formula & symmetry & system & functional & remark & result & experiment \\
\hline
ordered In0.5Al0.5P0.25As0.75 & P3m1 & - & GFN1-xTB (tight binding) & - & mean atomic volume 24.2 Å3/atom & - \\
theta-alumina & C2/m & - & rigid-ion Morse (force field) & - & mean atomic volume 8.9 Å3/atom & volume = 9.37 Å³/atom (diffraction) \\
BInNa2O4 & I-4 & - & PBEsol+D3 & without LO-TO splitting & maximum zone-center phonon frequency (no LO-TO splitting) 871 cm⁻¹ & - \\
CoMo2Ni & P4/mmm & same cell size and shape as Mo2RhCo & v2-sregTM & - & net magnetic moment μ 0.19 μ_B/atom & - \\
WRuCu & I4mm & - & PBEsol+DMFT & - & largest screened d-shell local moment in the paramagnetic phase 0.208 μ_B; largest instantaneous d-shell moment m_inst 1.514 μ_B; mass enhancement factor 1.156 & - \\
PdAl2F5 & P4/mmm & - & DFT (PBEsol) & - & mean atomic volume 16.9 Å3/atom & - \\
Au5Mg2P2 & P4/mmm & - & MS-B86bl & - & mean atomic volume 17.6 Å3/atom & - \\
SrAuO2 & Cmmm & - & DFT (PBEsol) & - & DOS within ~0.2 eV of E_F 0.081 states/eV per atom & - \\
ordered Sb2S0.5Se2.5 & C2/m & - & r2SCAN+D4 & - & DOS within ~0.2 eV of E_F 0.102 states/eV per atom & - \\
AlC2SnTi6 & Fm-3m & - & optB86b-vdW+SOC & - & DOS within ~0.2 eV of E_F 0.736 states/eV per atom & - \\
CoF6W & R-3 & - & MGGAC & - & highest spin magnetic moment among all atomic sites 2.775 μ_B & - \\
Cu3Ti & Pmmn & - & BEEF-vdW & - & reflectance (589 nm) 50.13 %; 589 nm refractive index 2.827; optical constant k at λ = 589 nm 2.833; 193 nm refractive index 1.216; optical constant k at λ = 193 nm 2.171 & - \\
GeMgN4Sc2 & I-42m & ε = -1.5% along [100], all other strain components zero & DFT (r2SCAN) & - & strain energy per atom 2.027 meV atom⁻¹; σ (uniaxial, tension positive) -2.921 GPa & - \\
ordered Hf0.25Zr0.75O2 & I-42m & (100) plane strained biaxially by +1.5% & DD-RSH-CAM & - & calculated E_g^dir 6.763 eV; median optical transition energy 10.94 eV & - \\
MoCu2 & I4/mmm & - & DFT-LDA & - & DOS within ~0.2 eV of E_F 0.645 states/eV per atom; average Fermi velocity 5.268 10⁵ m/s & - \\
ZnSeO4 & I41/a & +1.5% uniaxial strain along [100], other dimensions held & rev-vdW-DF2 & - & absorption edge at α = 10 μm⁻¹ 3.471 eV; reflectance (589 nm) 13.98 %; 589 nm refractive index 2.194; optical constant k at λ = 589 nm 0.001; 193 nm refractive index 2.106; optical constant k at λ = 193 nm 0.518 & - \\